chalcopyrite BeGeN<sub>2</sub> (-0.8% (100) biaxial strain) was studied in HSE06, where its calculated smallest direct gap equals 4.455 eV. Measurements on unstrained BeGeN2 (Pmc21) find a band gap of 4.9 eV (powder, diffuse reflectance).
Ga5P3Sb2 (space group R3m) (+0.8% uniaxial strain along [11-20]) was studied in HSE06, where its calculated smallest direct gap equals 0.349 eV, its energy relative to the unstrained cell equals 0.694 meV/atom and its uniaxial stress, positive in tension equals 1.141 GPa.
Al<sub>3</sub>InAs<sub>2</sub>Sb<sub>2</sub> (space group R3m) was studied in PBEsol, where its calculated smallest direct gap equals 0.383 eV.
Within r2SCAN, BaTiO3 (space group P21/m) is found to have a calculated smallest direct gap of 4.477 eV. Experiment gives BaTiO3 (tetragonal, P4mm) a smallest direct gap of 3.05 eV (single crystal, 298 K, from k^2 extrapolation, optical absorption edge).
Within DD-RSH-CAM, the potassium magnesium copper sulfide KMgCuS<sub>2</sub> (space group P2/c) is found to have a calculated smallest direct gap of 4.961 eV.
Al<sub>2</sub>CS (space group P-4m2) was studied in r²SCAN+D3(BJ), where its calculated smallest direct gap equals 1.781 eV.
Within rMGGAC, BiSeBr (space group P21/m) (on the lattice of BiTeBr) is found to have a calculated smallest direct gap of 2.413 eV. When BiSeBr (Pnma) is measured, the smallest direct gap is 1.54 eV (film, room-temperature photoluminescence peak).
CdMgSSe (space group Pmm2) (P = 0.5 GPa) was studied in HSE06, where its calculated smallest direct gap equals 2.664 eV.
Within HSE06, the gold rhodium selenide AuRhSe<sub>2</sub> (space group R-3m) is found to have a calculated smallest direct gap of 2.086 eV.
4H-ZnS (space group P6<sub>3</sub>mc) (+2.4% (0001) biaxial strain) was studied in MN15, where its calculated smallest direct gap equals 4.702 eV. Measurements on unstrained ZnS (4H, P63mc) find a band gap of 3.85 eV.
CuNa<sub>2</sub>PS<sub>4</sub> (space group I-4) (same cell size and shape as Ag<sub>2</sub>CuPS<sub>4</sub>) was studied in HSE06, where its calculated smallest direct gap equals 3.734 eV.
the rubidium gold iodide Rb<sub>5</sub>AuI<sub>4</sub> (space group I4/mmm) (same cell size and shape as Cs<sub>5</sub>AuI<sub>4</sub>) was studied in r²SCAN+D3(BJ), where its calculated smallest direct gap equals 3.356 eV.
Sr<sub>2</sub>GeSe<sub>3</sub> (space group P-3m1) (same cell size and shape as Sr<sub>2</sub>SnSe<sub>3</sub>) was studied in HSE12s, where its calculated smallest direct gap equals 2.236 eV.
ZnCaGeS<sub>4</sub> (space group I-4) was studied in HSE06, where its calculated smallest direct gap equals 3.105 eV and its hole mass (harmonic mean over directions) equals 0.923 m_e.
ZnMg<sub>2</sub>SSe<sub>2</sub> (space group P3m1) (same cell size and shape as Cd<sub>2</sub>ZnSSe<sub>2</sub>) was studied in HSE06, where its calculated smallest direct gap equals 2.732 eV.
Al<sub>2</sub>GaBP<sub>4</sub> (space group R3m) ((0001) biaxial strain, ε<sub>∥</sub> = +2.4%, ε<sub>⊥</sub> = 0) was studied in HSE06, where its calculated smallest direct gap equals 1.580 eV.
LiLa2TaS4O2 (space group P1) was studied in PBEsol, where its calculated smallest direct gap equals 1.647 eV.
Within r2SCAN, Ag<sub>2</sub>Te<sub>3</sub>Mo<sub>3</sub>O<sub>16</sub> (space group C2) is found to have a calculated smallest direct gap of 2.252 eV. In the lab, it shows a band gap of 2.85 eV.
Within HSE12, B1 AlN is found to have a calculated smallest direct gap of 7.768 eV. In the lab, AlN (F-43m) shows a smallest direct gap of 5.93 eV (film, spectroscopic ellipsometry).
monoclinic NbAlO<sub>4</sub> (space group C2/m) ((001) biaxial strain, ε<sub>∥</sub> = +2%, ε<sub>⊥</sub> = 0) was studied in revPBE0, where its calculated smallest direct gap equals 6.097 eV.
CuAu-ordered AlGaAs<sub>2</sub> was studied in LDA, where its calculated smallest direct gap equals 1.048 eV.
AuNCO (space group P2<sub>1</sub>/m) was studied in LDA, where its calculated smallest direct gap equals 2.388 eV.
Within HSE06, SrClBr (space group R-3m) is found to have a calculated smallest direct gap of 6.164 eV.
Within PBEsol, GaAl2N3 (space group P63mc) (-0.5% biaxial strain in the (0001) plane) is found to have a calculated smallest direct gap of 3.183 eV. Experiment gives GaAl2N3 (alloy, P63mc) a band gap of 4.87 eV (film, optical transmittance and reflectance).